First-principles data

crystal  symmetry  case  method  remark  result  experimental value
wurtzite CdTe  -  -  DFT (PBEsol)  -  theoretical E_gap 0.68 eV  CdTe (wurtzite, P63mc): band gap 1.53 eV (nanostructure, micro-photoluminescence)
α-Li3Sb  -  -  HSE06@PBE  -  theoretical Eg^dir 2.530 eV  Li3Sb (Fm-3m): smallest direct gap 3.1 eV (film, optical)
FeNbAs2Cl2  P-6m2, no. 187  magnetic ordering: ferromagnetic  DFT (PBE)  -  near-Fermi-level density of states (DOS, window half-width ≈ 0.4 eV) 0.539 states/eV per atom; spin polarization near the Fermi level 8.44 %; largest single-site spin moment (m_max) 0.309 Bohr magnetons  -
NaCl-type KBr  -  -  DFT (r2SCAN)  -  average volume per atom 35.7 Å³ per atom  volume 35.69 Å³/atom (diffraction)
Cu3Co  Pmm2, no. 25  -  PET-OMat-S (machine-learned potential)  -  average volume per atom 11.6 Å³ per atom  -
KScSn2O6  Amm2, no. 38  -  PET-OMat-S+D3(BJ) (machine-learned potential)  -  average volume per atom 13.5 Å³ per atom  -
CoAl  Pm-3m, no. 221  lattice parameters set to IrAl values  DFT (PBE)  -  largest single-site spin moment (m_max) 0.004 Bohr magnetons; Hill-averaged Poisson ratio 0.197; isotropic aggregate VP 5.740 km s⁻¹; polycrystalline shear wave velocity 3.527 km s⁻¹; elastic Debye temperature θD 483.4 K  unstrained CoAl (Pm-3m): Debye temperature 630 K (calorimetric, adiabatic low-temperature calorimetry)
YScInN3  Imm2  -  BLYP  -  average volume per atom 13.7 Å³ per atom  -
AgCuBr2  R-3m, no. 166  -  DFT (PBEsol)  -  ΔHf -0.27 eV/atom  -
TiS2  P63/mmc, no. 194  [0001] axis strained by -1.5%, remaining dimensions unchanged  DFT (LDA)  without LO-TO splitting  highest Γ-point phonon frequency 405 1/cm  -
KLiO8I2  R-3m  at 7.5 GPa  CHGNet 0.3.0 (machine-learned potential)  -  average volume per atom 13.9 Å³ per atom  -
SbNiTe3  C2/m  at 4.5 GPa  DFT (LDA)  -  average volume per atom 24.4 Å³ per atom  -
Tm3CoGa8Ge2  Pmmm, no. 47  -  DFT (PBE)  -  cell parameter a 4.034 Å; unit-cell edge length b 4.230 Å; c-axis lattice parameter 15.47 Å  -
ordered Mg0.5Hg0.5Te  P3m1, no. 156  -  DFT (PBE)  -  average volume per atom 35.7 Å³ per atom  -
EuMg2Bi2  P-3m1, no. 164  +2.4% (0001) biaxial strain, out-of-plane dimension fixed  DFT (LDA)  -  magnetization M 1.40 μ_B/atom  unstrained EuMg2Bi2 (trigonal CaAl2Si2-type, P-3m1): saturation moment per atom 1.36 μB (single crystal, 2 K, SQUID magnetometry)
ScGaAlN3  P3m1  +5.4% shear strain between [1-100] and [11-20]  GW (G₀W₀@PBE)  -  theoretical Eg^dir 2.948 eV  -
SnGe2O6  C2/c, no. 15  biaxially strained by +1% in the (001) plane  PET-MAD-S 1.6 (machine-learned potential)  without LO-TO splitting  highest Γ-point phonon frequency 963 1/cm  -
Cu2InGaO4  P-3m1, no. 164  biaxially strained by +1.6% in the (10-10) plane  DFT (PBE)  -  average volume per atom 13.0 Å³ per atom  -
Ru  Fm-3m  -  SCAN  -  near-Fermi-level density of states (DOS, window half-width ≈ 0.2 eV) 1.048 states/eV per atom; Fermi-surface average of vF 6.902 10⁵ m/s  -
SnSi4  R-3m  +2.4% biaxial strain in the (10-10) plane  DFT (PBE)  -  average volume per atom 24.0 Å³ per atom  -
Ni3Cu3Sn2  Pm, no. 6  [001] axis strained uniaxially by +0.75%  DFT (PBEsol)  -  average volume per atom 13.1 Å³ per atom  -
Cs2CuBiBr6  P4/mmm, no. 123  -  WC  -  ΔHf -1.27 eV/atom  -
ordered In0.75Ga0.25  Cmmm, no. 65  -  optB86b-vdW  doubtful  Fermi-surface average of vF 10.36 10⁵ m/s  -
HfSnS4  -  sheet  revTPSS  -  valence band maximum below the vacuum level 6.60 eV  -
ordered Hf0.5Ti0.5N  P-6m2, no. 187  -  PET-OMat-S (machine-learned potential)  without LO-TO splitting  highest Γ-point phonon frequency 569 1/cm  -
Ag11CuSn4  Fmm2  -  PET-OMAD-S (machine-learned potential)  -  min. optical phonon freq. at Γ (imag. as negative) 45.81 1/cm  -
WS2  -  sheet  PET-OMat-S (machine-learned potential)  -  ΔHf -0.66 eV/atom  -
ordered Sn0.125Si0.875C  Cm, no. 8  -  DFT (PBE)  doubtful  electron effective mass 0.36 m0  -
ReWMo2S8  P-6m2, no. 187  -  PBE+D3(BJ)  -  average volume per atom 17.1 Å³ per atom  -
Se  C2/m, no. 12  -  LDA+SOC  doubtful  near-Fermi-level density of states (DOS, window half-width ≈ 0.2 eV) 0.192 states/eV per atom  -
Sn2CO2  -  sheet, biaxial strain ε∥ = +1.5%  MACE-MPA-0+D3(BJ) (machine-learned potential)  -  E_strain 3.045 meV/atom; mean in-plane stress (σxx + σyy)/2 (negative in compression) 1.351 N/m  -
MgZnSn2O6  Cm  -  MACE-MPA-0 (machine-learned potential)  -  min. optical phonon freq. at Γ (imag. as negative) 101.8 1/cm  -